First-principles data

Calculations on cubic BiCaNa (space group F-43m, #216) with r²SCAN+rVV10 yield an E_compound − E_competing phases of 27 meV atom⁻¹.
With r²SCANh, we obtain for Li2SrTiO4 (space group I-4) an enthalpy of formation of -2.78 eV atom⁻¹.
Calculations on Ti4Mo2IrCu (space group P4/mmm) with DFT (r2SCAN) yield a net magnetization of 0.00 μ_B/atom.
Calculations on MoSBr (space group F-43m) with optB86b-vdW yield a volume per atom of 20.4 A^3/atom.
Calculations on monoclinic F₆MgMn₂ (space group C2/m, #12) with DFT (PBE) yield an enthalpy of formation of -2.71 eV atom⁻¹.
With DFT (r2SCAN), we obtain for hexagonal LiSiY (space group P6₃/mmc, #194) a modulus of elasticity in shear of 58 GPa and a Young's modulus (Y) of 136 GPa.
With DFT (r2SCAN), we obtain for hexagonal GeNiTi (space group P6₃mc, #186) (no spin) a bulk elastic modulus of 157 GPa.
Calculations on rhombohedral Ba₄S₅Sn (space group R-3m, #166) with DFT (r2SCAN) yield a volume per atom of 31.5 A^3/atom.
Experimentally, TmAu3 (Pmmn) has a volume of 18.83 Å³/atom (diffraction). With DFT (PBE), we obtain for TmAu3 (space group Cmcm) a volume per atom of 19.7 A^3/atom.
As measured, La2NiO4 (I4/mmm) has a volume of 13.52 Å³/atom (diffraction). With r²SCAN+U+rVV10, we obtain for HTT La₂NiO₄ a volume per atom of 13.4 A^3/atom.
With DFT (r2SCAN), we obtain for LaFe2P2 (space group I4/mmm) a volume per atom of 16.9 A^3/atom.
Calculations on CsVBr3 (space group P63/mmc) with DFT (PBE) yield an enthalpy of formation of -1.30 eV atom⁻¹.
With rev-vdW-DF2, we obtain for rhombohedral NYZr (space group R3m, #160) (no spin) an enthalpy of formation of -1.22 eV atom⁻¹.
Calculations on tetragonal EuNa₄Te₃ (space group I4/mcm, #140) with DFT (PBE) yield an enthalpy of formation of -0.99 eV atom⁻¹.
Calculations on monoclinic N₆ReTaY₂ (space group C2, #5) with DFT (r2SCAN) yield an enthalpy of formation of -1.20 eV atom⁻¹.
With DFT (r2SCAN), we obtain for TlPb2Ta3O10 (space group Amm2) a net magnetization of 0.00 μ_B/atom.